| compound | space group | case | theory | remark | result | lab value |
|---|---|---|---|---|---|---|
| HfWVC3 | P3m1 | (11-20) surface, 4.7 Å film | PBEsol | doubtful: it includes the strain energy of another functional's geometry | surface energy 3.4 J/m2 | - |
| monoclinic Ga6P2AsSb3 | Pm | neutral gallium-on-phosphorus antisite (GaP) (site 1 of 2), 24-atom cell, from the pure elements | PBEsol | doubtful | formation energy 1.3 eV | - |
| trigonal In2Ga2SSe3 | P3m1 | arsenic replacing selenium (AsSe) (site 3 of 3), 8.33% As | LDA | doubtful | net spin moment of the cell 0.000 μB; largest spin moment on one atom 0.000 μB | - |
| vacancy-ordered double perovskite cesium hexachlorohafnate (111) | - | 17.8 Å film | HSE06@PBE | - | calculated band gap 5.8 eV | bulk Cs2HfCl6 (Fm-3m): optical gap 5.6 eV (powder, photoluminescence excitation maximum of the intrinsic 375 nm emission) |
| monoclinic ordered CoGe0.5Si0.5 (100) | P2_1 | 9.1 Å film | PBEsol | - | work function 4.6 eV | - |
| cubic ordered Cs0.75K0.25Br | Im-3m | - | r2SCAN | - | electron effective mass 0.39 m_e | - |
| monoclinic VMo3S8 | Pm | - | rVV10 | - | formation energy -0.8 eV/atom | - |
| tetragonal In5Sb3 | I4/mmm | - | PBE | doubtful: the cell and its end members may not have kept one structure | energy of mixing from In and Sb in the I4/mmm structure -35.91 meV/atom | - |